DFT results

With r2SCAN, we obtain for SrCoN (Pbcm) a highest magnetic moment on any atom of 1.41 μB, a saturation magnetization of 0.00 T and a min(E_non-FM) − EFM of -173 meV per magnetic atom. With r2SCAN with spin-orbit coupling, we obtain for chalcopyrite AgInTe₂ an energy separation between the valence-band maximum and the split-off band in r2SCAN of 0.645 eV, a spin splitting at the top of the valence band with the r2SCAN meta-GGA of 3 meV, a r2SCAN Rashba coefficient αR at the valence band maximum of 0.24 eV Å, a proportion of spin along one axis at the top of the valence band (r2SCAN meta-GGA) of 50 % and an overall weight of one spin axis in the VB-edge spin texture with the r2SCAN meta-GGA of 50 %. With r2SCAN, we obtain for lanthanum aluminum germanide (LaAl₂Ge₂) (I4/mmm, tetragonal) a calculated energy band gap of 0.00 eV. As measured, LaAl2Ge2 (P-3m1) has a band gap of 0 eV (a metal, no gap). Calculations on La2CoSn4 (Amm2) with r2SCAN yield a net magnetic moment μ of 0.00 Bohr magnetons per atom. Calculations on CdI2-type TiBr2 (P-3m1) with rev-vdW-DF2 yield a mean atomic volume of 24.4 A^3/atom. With r2SCAN, we obtain for potassium iron cobalt arsenide (KFeCoAs₂) (P2₁/m, monoclinic) a ρ of 5.02 g/cm3, an energy relative to competing phases of 20 meV/atom, an atomisation energy per atom of 3.56 eV per atom and a density of states at the Fermi energy of 0.27 per eV per atom. With r2SCAN, we obtain for copper magnesium titanium oxide (Cu₂MgTiO₄) (Pnnm, orthorhombic) (non-spin-polarized) a mean atomic volume of 11.3 A^3/atom. With r2SCAN+U, we obtain for lanthanum beryllium iron oxide (LaBeFeO₄) (P6₃, hexagonal) a highest magnetic moment on any atom of 3.65 μB, a saturation magnetization of 0.00 T and a min(E_non-FM) − EFM of -7 meV per magnetic atom.